Eu3Ir4Ge4 (I-43m): theory against experiment

### Lattice constant a
| source | value | notes |
|---|---|---|
| measured | 7.658 Å | diffraction |
| PBE+U | 7.746 Å | calculated |